Simulation summary

Task: estimate the DFT-r2SCAN result for titanium monosilicide (space group Cmmm, No. 65) (uniaxial strain ∥ [001]: +0.5%).
Answer: lowest q = 0 optical phonon frequency ν_opt (minus sign if imaginary) 147.0 cm^-1

Task: estimate the DFT-PBEsol result for B2 FeCo (space group Pm-3m).
Answer: net magnetic moment μ 2.2 Bohr magnetons per atom
Experimentally, it has a saturation moment per atom of 2.42 μB (magnetization).

Q: What does MACE-MPA-0+D3(BJ) (machine-learned potential) give for BaRhO6Br (space group P312, No. 149)?
A: The ΔEf is -1.0 eV atom⁻¹.

Task: estimate the DFT-PBEsol result for B2 germanium monotelluride.
Answer: mean atomic volume 23 Å³/atom
When GeTe (Fm-3m) is measured, the volume is 27.27 Å³/atom (diffraction).

Task: estimate the mBEEF result for CAl4Br6O (space group R3m, No. 160).
Answer: directionally averaged hole effective mass (harmonic mean) 1.276 m₀

Q: What does MACE-MPA-0 (machine-learned potential) give for U2N2Se (space group P-3m1, No. 164)?
A: The lowest q = 0 optical phonon frequency ν_opt (minus sign if imaginary) is 88.67 cm^-1.

Q: What does DFT (LDA) give for chromium mononitride (space group P63/mmc, No. 194) (uniaxial [1-100] strain of -3%, laterally clamped)?
A: The DOS within ~0.2 eV of EF is 0.662 states/eV per atom.

Q: What does DFT-PBEsol give for CrCoCuCd intermetallic (space group P4/nmm, No. 129) (at the lattice parameters of CrCoCuIn)?
A: The DOS within ~0.2 eV of EF is 1.241 states/eV per atom, the spin polarization around the Fermi energy is 59.15 % and the largest on-site spin moment is 2.400 μ_B.

Q: What does DFT-HSE06 give for zinc-blende magnesium selenide (space group F-43m, No. 216) (biaxial ε∥ = -1.5%, (001) plane)?
A: The volumetric mass density is 3.300 g/cc, the nearest-neighbor distance averaged over all atoms is 2.566 angstrom, the minimum first-shell coordination distance d_min of Se is 2.566 angstrom, the maximum distance from Se to its first-shell neighbors is 2.566 angstrom and the strain perpendicular to the (001) plane is 2.016 %.
In experiments on unstrained MgSe (rock salt, Fm-3m), the density is 4.21 g/cm³.

Task: estimate the DFT-PBEsol result for Mn2Co3NiAu2N (space group Fmm2, No. 42) (biaxial ε∥ = -1.5%, (001) plane).
Answer: net magnetic moment μ 1.1 Bohr magnetons per atom

Task: estimate the DFT-r2SCAN result for Mn3Cu5 intermetallic (space group P2/m, No. 10) (at the lattice parameters of Mn3Pd5).
Answer: DOS within ~0.4 eV of EF 0.457 states/eV per atom and largest on-site spin moment 4.278 μ_B

Task: estimate the MS2 result for MgGaAlSe3Te (space group P1) (remark: doubtful: it includes the strain energy of another functional's geometry).
Answer: ΔEf -0.9 eV atom⁻¹